Computed values

r²SCAN run on NaO4I in I41/a, uniaxial strain ∥ [110]: +2.4% finished: volume per atom = 14 Å³/atom [expt.: unstrained NaO4I (I41/a): volume 14.18 Å³/atom (diffraction)]
GGA-PBEsol run on SrZrPd2P2 in R3m finished: volume per atom = 20 Å³/atom
rigid-ion Morse (force field) run on Mg3Zr2O7 in I4/mmm finished: volume per atom = 13 Å³/atom
GGA-PBE run on Zr2TaNb2N5 in Imm2, uniaxial strain ∥ [100]: +3% finished: volume per atom = 11 Å³/atom
GGA-PBE run on PdAuAgBi in R-3m, at p = 5 GPa finished: volume per atom = 19 Å³/atom
PET-MAD-S 1.6+D3(BJ) (machine-learned potential) run on CaSnF4 in P4/nmm finished: volume per atom = 14 Å³/atom
CHGNet 0.3.0 (machine-learned potential) run on KNaNiF4 in Fmm2, ε_biax = -0.5% in the (001) plane finished: volume per atom = 15 Å³/atom
GGA-PBEsol run on K2TeOF4 in Cmcm finished: volume per atom = 18 Å³/atom [expt.: volume 17.95 Å³/atom (diffraction)]
r²SCAN run on Ga2PSb in P4/mmm finished: volume per atom = 20 Å³/atom
SevenNet-l3i5 (machine-learned potential) run on ZrO2 in C2/m finished: volume per atom = 15 Å³/atom [expt.: ZrO2 (P21/c): volume 11.74 Å³/atom (diffraction)]
r²SCAN+D3(BJ) run on TaReS2Te2 in P3m1 finished: volume per atom = 22 Å³/atom
r²SCAN run on Ta4WZr2C7 in Cm finished: volume per atom = 12 Å³/atom
r²SCAN run on rutile-type IrO2 finished: volume per atom = 11 Å³/atom [expt.: volume 10.68 Å³/atom (diffraction)]
GGA-PBE run on SrAsFeSnO6 in R3 finished: volume per atom = 14 Å³/atom
SevenNet-0 (machine-learned potential) run on MoB2 in P63/mmc finished: volume per atom = 9 Å³/atom [expt.: MoB2 (P6/mmm): volume 8.14 Å³/atom (diffraction)]
r²SCAN+rVV10 run on AlP in P-6m2 (remark: doubtful: it relaxed to a cell whose proportions differ from the given one's by over 8%) finished: volume per atom = 22 Å³/atom
rigid-ion Morse (force field) run on MgZn3O4 in Cm, ordered variant in Cm finished: volume per atom = 12 Å³/atom
PET-OMAD-S (machine-learned potential) run on YGaAlN3 in Cc finished: volume per atom = 13 Å³/atom
PBE+U run on BaNb4V2O16 in Amm2 finished: volume per atom = 13 Å³/atom
PET-OMat-S (machine-learned potential) run on Sn5GeSi4 in Imm2, ε_biax = -2% in the (001) plane finished: volume per atom = 28 Å³/atom
PET-MAD-S 1.6+D3(BJ) (machine-learned potential) run on GeSi4C5 in I-4 finished: volume per atom = 11 Å³/atom
SevenNet-0 (machine-learned potential) run on Hf3WC4 in R-3m, ε_biax = -1.2% in the (11-20) plane finished: volume per atom = 12 Å³/atom
SevenNet-l3i5 (machine-learned potential) run on Sr2ZrSnO6 in P4/mmm finished: volume per atom = 14 Å³/atom
WC run on Pb3HfNb2O9 in Cmmm, ε_biax = -1% in the (001) plane finished: volume per atom = 13 Å³/atom